tetragonal RuPtGeSi (space group P4mm, no. 99) by MACE-MPA-0 (machine-learned potential) => frequency of the lowest Γ-point optical mode (negative values denote imaginary frequencies) -31.29 cm-1
monoclinic InGa₄AlP₆ (space group Cm, no. 8) by GGA-PBEsol => mean P-site bond distance (CN = 4) 2.390 Å
orthorhombic Li₂ScTa (space group Pmm2, no. 25), uniaxial ε_[100] = +1.5%, ε_⊥ = 0 by r²SCAN (remark: doubtful: the average over energy may be far from the value at the Fermi level itself, and can even change the other way) => near-Fermi-level density of states (DOS, window half-width ≈ 0.2 eV) 0.707 states/eV per atom
tetragonal Al₄P₂AsSb (space group P-42m, no. 111) by GFN1-xTB (tight binding) => bulk modulus 61 GPa
Ge4S7Se (space group P3m1) by HSE (remark: doubtful: the step to a band edge, which was taken from another method's bands, may not hold here) => computed minimum vertical band gap 1.212 eV
tetragonal Pb₃ZrNb₂O₉ (space group P4/mmm, no. 123), (001)-plane biaxial strain: +1% by PET-OMat-S (machine-learned potential) => atomic volume 14.4 Å³ per atom
cubic RbTaO₃ by r2SCAN+D3(BJ)-ATM => formation energy per atom -2.87 eV/atom
orthorhombic Li₂Sn₂O₅ (space group Ccc2, no. 37), uniaxial [010] strain of +1.5% by GGA-PBEsol => m_e* 0.42 m_e
orthorhombic In₂GaAs₃ (space group Imm2, no. 44) by mBJ => computed bandgap 0.52 eV
hexagonal GaP (space group P6₃/mmc, no. 194) by PW91 (remark: doubtful: it includes the strain energy of another functional's geometry) => E − E_WZ 450.5 meV/atom
HfSe₂, atomically thin sheet by LDA (remark: without LO-TO splitting) => highest-frequency Γ mode without LO–TO splitting 228 cm-1
Y2RhZn (space group P4/mmm) by WC => bulk modulus 89 GPa
MgMnSe2 (space group I41/amd) by GGA-PBEsol (remark: doubtful) => m_h* (harmonic average over directions) 0.551 m_e
rhombohedral SrAg₄Sb₂ (space group R-3m, no. 166) by SevenNet-l3i5 (machine-learned potential) => formation energy per atom -0.32 eV/atom
beta-Si₃N₄ by GGA-PBE (remark: without LO-TO splitting) => highest-frequency Γ mode without LO–TO splitting 1027 cm-1; vs experimental value: highest zone-centre phonon = 1047 cm⁻¹ (Raman)
tetragonal MnAu₂ (space group I4/mmm, no. 139), (001)-plane biaxial strain: -1.5% by GGA-PBEsol => a-axis length 3.295 Å, volumetric mass density 15.47 g/cc, average nearest-neighbor distance 2.724 Å, shortest Mn–neighbor distance in the first coordination shell 2.724 Å, out-of-plane strain ε_⊥ for the (001) orientation 2.063 %; vs experimental value: unstrained MnAu2 (body-centred tetragonal, I4/mmm): density = 15.33 g/cm³ (powder, Debye-Scherrer X-ray diffraction); unstrained MnAu2 (tetragonal, I4/mmm): a = 3.369, c = 8.756 Å
tetragonal CoRh (space group P4/mmm, no. 123), P = 6 GPa by GGA-PBE => atomic volume 12.3 Å³ per atom
Ta3MnS6 (space group P63/mcm) by GGA-PBE => computed bandgap 0.00 eV; vs experimental value: Ta3MnS6 (P6322): band gap = 0 eV (metallic, no gap)
tetragonal CaZn₂Pb₂ (space group P4/nmm, no. 129) by PET-OMAD-S (machine-learned potential) => formation energy per atom -0.15 eV/atom
cubic K₂TaNbO₆ (space group Fm-3m, no. 225), P = 7.5 GPa by LDA => atomic volume 12.0 Å³ per atom
ZnGe2SnO5 (space group P3m1) by rev-vdW-DF2 => a-axis length 3.207 Å, unit-cell edge length c 15.10 Å, volumetric mass density 5.054 g/cc, average nearest-neighbor distance 2.034 Å
HgBr (space group I4/mmm), on the lattice of HgI by r2SCAN+D4 => computed bandgap 2.78 eV
tetragonal WMoN (space group I4₁md, no. 109), uniaxial ε_[110] = +2%, ε_⊥ = 0 by PET-MAD-S 1.6 (machine-learned potential) => elastic strain energy 6.655 meV/atom, stress along the uniaxial loading direction (positive for tension) 8.680 GPa
trigonal InSc₃Al₂N₆ (space group P3m1, no. 156) by HSE => computed minimum vertical band gap 2.752 eV